Calculated properties

Calculations on BeNa2GeS4 (I-4) with MS2 yield a directional harmonic mean hole mass ⟨1/mh*⟩⁻¹ of 0.690 m0. With DFT-LDA, we obtain for CaFeBi2O6 (R3) an average volume per atom of 12.5 Å³/atom. Calculations on W2MoSiC4 (P3m1) (P3m1 order with 40% unlike pairs) with r2SCAN meta-GGA yield an average volume per atom of 12.1 Å³/atom. Calculations on Ga2B3NP4 (R3m) with r2SCAN-L yield a calculated energy gap of 0.00 eV. Calculations on In4ZrTe4 (P-1) (+2% uniaxial strain along [001]) with PET-OMAD-S+D3(BJ) (machine-learned potential) yield an average volume per atom of 27.9 Å³/atom. Calculations on Ag7Al (Fmmm) (+4.5% shear strain between [010] and [100]) with r2SCAN meta-GGA yield a mean distance to the closest neighbouring atom of 2.819 Å, a shortest Al–neighbor distance in the first coordination shell of 2.811 Å and a longest Al bond length in the first coordination shell of 2.926 Å. Calculations on La2AsN (R-3m) with HSEsol yield a calculated energy gap of 0.00 eV. Calculations on KAgC2 (P4_2/mmc) with DFT-LDA (remark: doubtful: it relaxed to a cell whose proportions differ from the given one's by over 8%) yield a directional harmonic mean hole mass ⟨1/mh*⟩⁻¹ of 1.443 m0. With GGA-PBEsol, we obtain for Fe5PdNi6 (Cmmm) (-1.5% uniaxial strain along [100]) an average volume per atom of 11.1 Å³/atom. With PBEsol+DMFT, we obtain for Co2Se (Cmcm) (on the lattice of Co2Te) a largest paramagnetic-state d-shell local moment at long times of 0.592 Bohr magnetons, a maximum equal-time d-shell moment of 1.588 Bohr magnetons and a quasiparticle mass enhancement factor m*/mb of 1.944. With BEEF-vdW, we obtain for Al2SbAs (P-6m2) a mean density of states in a window of roughly ±0.4 eV centred on EF of 0.352 states/eV per atom. With HSE06 hybrid DFT, we obtain for EuPt4Ag (F-43m) (remark: not the ground state) a net magnetic moment μ of 1.17 μ_B/atom. Calculations on Ba2Bi2O5 (P21/c) with GGA-PBEsol yield an E_onset (α = 10 μm⁻¹) of 2.979 eV, an optical reflectivity at a wavelength of 589 nm of 20.86 %, a RI at 589 nm of 2.681, an imaginary refractive index (589 nm) of 0.032, a RI at 193 nm of 1.824 and an imaginary refractive index (193 nm) of 1.458. Calculations on C6H5FN2 (P-1) with r2SCAN+D3(BJ) yield a longest N bond length in the first coordination shell of 1.460 Å. Calculations on elpasolite Cs2NaYbCl6 with GGA-PBEsol (remark: doubtful: two programs disagree under PBEsol; 4f levels left out) yield a calculated energy gap of 5.35 eV. In experiments on Cs2NaYbCl6 (Fm-3m), the optical gap is 4.12 eV (nanostructure, UV-vis absorption). With PET-OMAD-S (machine-learned potential), we obtain for Rh2NiPtAl4 (Amm2) (at 10 GPa) an average volume per atom of 12.5 Å³/atom.